{"compound": "Li₇VAs₄", "space_group": "C2/c", "method": "DFT-LDA", "calculated minimum direct energy gap [eV]": 1.014}
{"compound": "4H-ZnS", "space_group": "P6₃mc", "system": "starting from the P63mc structure", "experiment": "band gap = 3.85 eV (4H)", "method": "HSEsol", "calculated bandgap [eV]": 3.4}
{"compound": "Nb₂RuFe", "space_group": "P4/mmm", "method": "RPBE", "net magnetic moment μ [μB per atom]": 0.4}
{"compound": "ordered Hf₀.₂Zr₀.₈O₂", "space_group": "R3̄m", "method": "DFT (PBE)", "ΔE_f [eV/atom]": -3.4}
{"compound": "Al₃NPAs", "space_group": "P3m1", "system": "+2.4% [0001] uniaxial strain", "method": "DFT (PBEsol)", "atomic volume [Å3/atom]": 18}
{"compound": "ordered In₀.₇₅Al₀.₂₅Sb", "space_group": "P3m1", "method": "DFT (PBE)", "remark": "doubtful", "c44 [GPa]": 16.87, "ν_H": 0.287, "calculated Vickers hardness (empirical relation) [GPa]": 2.998, "longitudinal sound velocity v_l (polycrystalline) [km s⁻¹]": 3.618, "transverse wave speed c_T in a polycrystalline solid [km s⁻¹]": 1.978, "θ_D from the mean sound velocity [K]": 200.5}
{"compound": "Ce₂Sb", "space_group": "I4/mmm", "method": "DFT (PBE)", "ΔE_f [eV/atom]": -0.7}
{"compound": "CuBiOTe", "space_group": "P4/nmm", "method": "DFT (PBEsol)", "near-Fermi-level density of states (DOS, window half-width ≈ 0.2 eV) [states/eV per atom]": 0.081}
{"compound": "ordered Ga₀.₅Al₀.₅As", "space_group": "Cm", "system": "+1.6% [100] uniaxial strain", "method": "DFT (PBEsol)", "a [Å]": 13.55, "unit-cell edge length b [Å]": 4.017, "cell length c [Å]": 6.936, "crystallographic density D_x [g/cm3]": 4.410, "mean nearest-neighbour (NN) spacing [Å]": 2.464, "shortest center-to-vertex distance in the Al coordination polyhedron [Å]": 2.461}
{"compound": "MgCd2Te3", "space_group": "P3m1", "system": "+1% biaxial strain in the (0001) plane", "method": "DFT (PBE)", "calculated minimum direct energy gap [eV]": 1.094}
{"compound": "EuRhP", "space_group": "P2₁3", "method": "PBE+U", "net magnetic moment μ [μB per atom]": 2.3}
{"compound": "parascandolaite (KMgF₃)", "experiment": "shear modulus = 48.9 GPa (298 K, ultrasonic pulse superposition), C11 = 138.5 GPa (298 K, ultrasonic pulse superposition), C12 = 44.1 GPa (298 K, ultrasonic pulse superposition), C44 = 50 GPa (298 K, ultrasonic pulse superposition)", "method": "PBE+D3(BJ)", "Hill shear modulus [GPa]": 47.41, "polycrystalline Young's modulus (Hill) [GPa]": 116.8, "c11 [GPa]": 136.8, "c12 [GPa]": 40.51, "c44 [GPa]": 46.91}
{"compound": "KAlNb₂O₆", "space_group": "P4/mmm", "method": "vdW-DF2", "calculated bandgap [eV]": 0.0}
{"compound": "Sr₃HfRuO₇", "space_group": "I4mm", "system": "(001) plane strained biaxially by -0.8%", "method": "MACE-MPA-0 (machine-learned potential)", "strain-induced change in total energy [meV atom⁻¹]": 1.408, "average in-plane normal stress (+ tensile, − compressive) [GPa]": -2.006}
{"compound": "Cd₄Mg₂S₅Te", "space_group": "P3m1", "method": "r2SCAN meta-GGA", "remark": "doubtful: it includes the strain energy of another functional's geometry", "ΔE_f [eV/atom]": -1.0}
{"compound": "PX-phase PbTiO₃", "system": "+2% [001] uniaxial strain", "method": "PET-MAD-S 1.6 (machine-learned potential)", "strain-induced change in total energy [meV atom⁻¹]": 2.837, "tension-positive uniaxial stress [GPa]": 3.047}